{"formula": "LiLaS2", "sg": "P-3m1", "xc": "DFT-PBEsol", "cell volume per atom [Å3/atom]": 23}
{"formula": "ScPO4", "sg": "P21/c", "xc": "GW (G0W0@HSE06)", "theoretical Eg [eV]": 5.9, "observed": "ScPO4 (I41/amd): optical gap 7.0 eV (single crystal, excitonic)"}
{"formula": "Zr2SiAsTe2", "sg": "P-4m2", "xc": "DFT (LDA)", "mean density of states in a window of roughly ±0.2 eV centred on EF [states/eV per atom]": 0.272}
{"formula": "In2Te", "sg": "R-3m", "case": "at 6 GPa", "xc": "DFT (r2SCAN)", "cell volume per atom [Å3/atom]": 27}
{"formula": "Sc3Ga2Al2N7", "sg": "R-3m", "xc": "DFT-PBEsol", "bulk modulus B [GPa]": 227}
{"formula": "Ga4PNSb2", "sg": "Pmm2", "xc": "SevenNet-0 (machine-learned potential)", "remark": "doubtful: it relaxed to a cell whose proportions differ from the given one's by over 8%", "GH [GPa]": 10.59, "VRH Young's modulus [GPa]": 29.45, "VRH Poisson's ratio": 0.390, "empirically predicted hardness HV [GPa]": 1.600, "longitudinal acoustic velocity (polycrystalline average) [km/s]": 3.347, "isotropic aggregate VS [km/s]": 1.423}
{"formula": "SrCo2CuO4", "sg": "P4/mmm", "xc": "optB88-vdW+U", "remark": "doubtful: it includes the strain energy of another functional's geometry", "enthalpy of mixing ΔH_mix from the P4/mmm end members SrCu3O4 and SrCo3O4 [meV per atom]": -33.44}
{"formula": "stannite Cu2HgSnTe4", "xc": "HSEsol", "theoretical Eg [eV]": 0.3}
{"formula": "zinc-blende CdS", "sg": "F-43m", "xc": "DFT-PBEsol", "theoretical smallest valence-to-conduction band gap at the same k-point [eV]": 1.008, "observed": "band gap 2.42 eV (sphalerite, 298 K)"}
{"formula": "Ag3HF2", "sg": "P-3m1", "xc": "DFT-PBEsol", "remark": "without LO-TO splitting", "highest optical phonon frequency at Γ [cm^-1]": 477}
{"formula": "Li2GaAlO4", "sg": "I-4", "xc": "DFT-PBEsol", "elastic tensor component C33 [GPa]": 142.2, "elastic tensor component C44 [GPa]": 83.53, "VRH Poisson's ratio": 0.280, "longitudinal acoustic velocity (polycrystalline average) [km/s]": 6.813, "isotropic aggregate VS [km/s]": 3.768, "θD^el [K]": 572.0}
{"formula": "Li2MgZnAs2", "sg": "P-4m2", "xc": "DFT (r2SCAN)", "density [g/cc]": 3.828, "average nearest-neighbor distance [angstrom]": 2.604, "average nearest-neighbor distance around Mg (CN = 4) [angstrom]": 2.643, "average nearest-neighbor distance around Zn (CN = 4) [angstrom]": 2.585}